Computed values

[HSE06 hybrid DFT] orthorhombic MgTa₂N₄ in Cmcm, no. 63: calculated min. direct gap = 1.86 eV, calculated SOC-corrected band gap = 1.29 eV
[HSE06 hybrid DFT] cubic Lu₂MgTe₄ in Fd3̄m, no. 227: calculated min. direct gap = 1.40 eV, calculated SOC-corrected band gap = 1.07 eV
[HSE06 hybrid DFT] orthorhombic SrLaScO₄ in Cmc2₁, no. 36: calculated min. direct gap = 5.42 eV, volumetric mass density = 5.42 g/cm³, decomposition energy (negative if stable) = 34 meV per atom
[HSE06 hybrid DFT] rhombohedral Ra₃Sc₄O₉ in R3̄m, no. 166: calculated min. direct gap = 5.21 eV, calculated SOC-corrected band gap = 4.99 eV
[HSE06 hybrid DFT] Ag2CdSiSe2S2 in Pc: calculated min. direct gap = 2.27 eV, calculated SOC-corrected band gap = 2.11 eV
[HSE06 hybrid DFT] monoclinic AgSeO₃ in C2/m, no. 12: calculated min. direct gap = 1.61 eV
[HSE06 hybrid DFT] Cd2TiO4 in Fd-3m: calculated min. direct gap = 3.93 eV, calculated SOC-corrected band gap = 3.92 eV
[DFT (PBEsol)] monoclinic In₂Ga₄O₉ in C2/m, no. 12: calculated min. direct gap = 1.74 eV
[HSE06 hybrid DFT] orthorhombic KHo₂CuSe₄ in Cmcm, no. 63 (remark: 4f levels left out): calculated min. direct gap = 1.92 eV, calculated SOC-corrected band gap = 1.64 eV
[HSE06 hybrid DFT] monoclinic strontium metaniobate: calculated min. direct gap = 4.53 eV, calculated SOC-corrected band gap = 4.53 eV [experiment: band gap = 4.18 eV (powder, UV-vis diffuse reflectance absorption edge)]
[HSE06 hybrid DFT] monoclinic Ga₁₀Si₂O₁₉ in Pm, no. 6: calculated min. direct gap = 4.50 eV
[HSE06 hybrid DFT] triclinic Fe₇Ti₅O₁₈ in P1, no. 1: calculated min. direct gap = 1.01 eV
[HSE06 hybrid DFT] tetragonal MgCd₄S₅ in I4̄m2, no. 119: calculated min. direct gap = 2.48 eV, calculated SOC-corrected band gap = 2.45 eV
[HSE06 hybrid DFT] tetragonal lead lutetium tantalate (Pb₂LuTaO₆) in I4/m, no. 87: calculated min. direct gap = 3.30 eV, calculated SOC-corrected band gap = 2.79 eV, volumetric mass density = 10.25 g/cm³
[HSE06+D3] Cd3ZnTe4 in I-42m: calculated min. direct gap = 1.83 eV, calculated SOC-corrected band gap = 1.52 eV, volumetric mass density = 5.95 g/cm³, decomposition energy (negative if stable) = 2 meV per atom
[HSE06 hybrid DFT] triclinic samarium selenite (Sm₂(SeO₃)₃) in P1̄, no. 2 (remark: 4f levels left out): calculated min. direct gap = 5.34 eV, calculated SOC-corrected band gap = 5.29 eV